Calculated properties

When gamma-titanium aluminide (space group P4/mmm, No. 123) is calculated with PBEsol, the elastic Debye temperature is 551.2 K.

When CdMg2ZnO4 (space group Pm, No. 6) (+3.38% [010]/[001] shear strain) is calculated with PBEsol+D3, the electron effective mass is 0.24 electron masses.

When TiTaWAl9 (space group Fmm2, No. 42) is calculated with PBE, the density of states within about 0.4 eV of the Fermi level is 0.259 states/eV per atom.

When MgZn (space group P-6m2) (+1.5% biaxial strain in the (0001) plane, other dimensions held) is calculated with r2SCAN (remark: without LO-TO splitting), the highest zone-center phonon is 254 cm⁻¹.

We ran SCAN on Li2CoGeO4 (space group P2/m, No. 10) (+2% strain applied along the [010] axis) and found that its magnetic moment is 0.38 μB per atom.

We ran GFN1-xTB (tight binding) on NbW3Se8 (space group Imm2, No. 44) (under 2 GPa) and found that its volume is 17.9 Å³ per atom.

We ran HSE06 on Ga2BAs3 (space group P3m1, No. 156) ((0001) in-plane biaxial strain of +2%, no out-of-plane cell relaxation) and found that its computed smallest direct gap is 0.417 eV.

When SnGeSi4N8 (space group Pm) (+1.5% biaxial strain in the (001) plane) is calculated with GFN1-xTB (tight binding), the volume is 11.9 Å³ per atom.

When Mn6AlGaC2 (space group Fm-3m) (-0.8% uniaxial strain along [111]) is calculated with PBE, the volume is 11.0 Å³ per atom.

When Co2FeAl (space group Cmmm, No. 65) (ordered, space group Cmmm, 67% unlike pairs) is calculated with PBE (remark: doubtful: it includes the strain energy of another functional's geometry), the energy relative to the Cmmm order with 50% unlike pairs is -16.50 meV/atom.

In the lab, ZnS (P63mc) shows a band gap of 3.85 eV (4H). We ran HSEsol on 4H-zinc sulfide (initial space group P63mc, form 2) and found that its computed band gap is 3.29 eV.

We ran PBEsol on Ba4Ti3O10 (space group Cmce, No. 64) (-2.4% strain applied along the [010] axis) and found that its energy relative to the unstrained cell is 5.981 meV/atom and its uniaxial stress, positive in tension is -5.920 GPa.

We ran PBE on BaPbTi2O6 (space group Pmm2, No. 25) (biaxially strained by +1.5% in the (100) plane) (remark: doubtful) and found that its hole mass (harmonic mean over directions) is 1.467 m_e.

When NbWCo6 (space group P-6m2, No. 187) is calculated with PBEsol (remark: doubtful), the formation energy is -0.19 eV per atom.

When W2Mo3 (space group C2/m, No. 12) (+2% strain applied along the [001] axis) is calculated with PET-OMAD-S (machine-learned potential), the energy relative to the unstrained cell is 4.678 meV/atom and the uniaxial stress, positive in tension is 4.653 GPa.

In the lab, GaAlO3 (alloy, R-3c) shows a band gap of 6.45 eV (film, XPS energy-loss onset). When GaAlO3 (space group R3c) (+0.8% biaxial strain in the (0001) plane) is calculated with HSE06@PBE, the computed smallest direct gap is 5.229 eV.

When Ti3SnO8 (space group C2/m, No. 12) (biaxially strained by -1.2% in the (001) plane) is calculated with rigid-ion Morse (force field), the volume is 10.7 Å³ per atom.

When rubidium dihydrogen phosphate (space group I-42d, No. 122) is calculated with PBE+D3(BJ), the computed band gap is 5.38 eV.

We ran PBE+D3 on Bi4O3Te3 (space group C2, No. 5) (remark: doubtful: it includes the strain energy of another functional's geometry) and found that its formation energy is -0.53 eV per atom.

When BaSr2Zr3O9 (space group P-3m1, No. 164) is calculated with r2SCAN, the electron effective mass is 0.51 electron masses.

When CdHgTe2 (space group P3m1, No. 156) is calculated with PET-OMAD-S (machine-learned potential), the formation energy is -0.25 eV per atom.

We ran PBE+U on Sr2FeGe2O7 (space group P-421m) and found that its largest spin moment on one atom is 3.710 μB.

We ran PBE+rVV10L on Na2AuScF6 (space group Fm-3m, No. 225) (remark: doubtful) and found that its hole mass (harmonic mean over directions) is 2.067 m_e.

When CoAuSn8 (space group C222) (-3% uniaxial strain along [100]) is calculated with PBEsol, the density of states within about 0.2 eV of the Fermi level is 0.405 states/eV per atom, the energy relative to the unstrained cell is 7.044 meV/atom and the uniaxial stress, positive in tension is -3.263 GPa.

We ran PET-MAD-S 1.6 (machine-learned potential) on Al2NP (space group P3m1, No. 156) (biaxially strained by +1.2% in the (10-10) plane) (remark: without LO-TO splitting) and found that its highest zone-center phonon is 651 cm⁻¹.

We ran LDA on Ba2SbTaO6 (space group Fm-3m, No. 225) and found that its lattice constant a is 8.416 Å, its density is 7.503 g/cm³ and its mean distance to the nearest neighbour is 2.201 Å.

We ran PBE on CdHg5Te6 (space group Pm, No. 6) and found that its volume is 36.7 Å³ per atom.

When SiGe (space group Pmna) (+4.5% shear strain between [100] and [010]) is calculated with Tersoff (force field), the lowest optical phonon at the zone centre (negative if imaginary) is 117.4 cm⁻¹.

We ran r2SCAN on WVO4 (space group P2/m, No. 10) and found that its density of states within about 0.4 eV of the Fermi level is 0.343 states/eV per atom and its largest spin moment on one atom is 1.448 μB.

When WCrO6 (space group Cmm2, No. 35) (+1.8% [010]/[001] shear strain) is calculated with PBEsol, the electron effective mass is 0.91 electron masses.

We ran PBE on NbWMoSi6 (space group I4mm, No. 107) and found that its volume is 14.0 Å³ per atom.

Measurements on unstrained ScPb2TaO6 (Fm-3m) find a highest zone-centre phonon of 823 cm⁻¹ (single crystal, Raman scattering). When ScPb2TaO6 (space group Amm2, No. 38) (biaxially strained by +3.6% in the (010) plane) is calculated with SevenNet-l3i5 (machine-learned potential) (remark: without LO-TO splitting), the highest zone-center phonon is 655 cm⁻¹.